First-principles data

| Compound | Space group | System | Functional | Volume [Å³ per atom] | measured |
|---|---|---|---|---|---|
| CaPbF6 (calcium hexafluoroplumbate) | Fm-3m, No. 225 | external pressure of 8 GPa | PBEsol | 18 | - |
| ZnIn2S2Se2 | P1 | at 8 GPa | HSE06 | 22 | - |
| GaAl2B2Sb5 | R3m, No. 160 | - | AM05 | 25 | - |
| BaN2 | I4/mmm | - | GAM | 19 | BaN2 (C2/c): volume 18.37 Å³/atom (295 K, diffraction) |
| Ta2NbRe | Fm-3m, No. 225 | - | r2SCAN | 17 | - |
| Ru2Pt | I4/mmm, No. 139 | - | r2SCAN+rVV10 | 14 | - |
| ordered SiSe0.5S1.5 | C2, No. 5 | - | PBEsol | 23 | - |
| KGaGeSeS3 | P1, No. 1 | - | PBEsol | 27 | - |
| ScAlGe | Cmcm, No. 63 | - | PBEsol | 18 | - |
| SrSc2S2Se2 | Cccm, No. 66 | - | PET-OMAD-S (machine-learned potential) | 26 | - |
| LiPtIn2 | Fm-3m, No. 225 | - | LDA | 17 | - |
| NiAs-type AlP | P63/mmc | at 4 GPa | MACE-MPA-0 (machine-learned potential) | 16 | - |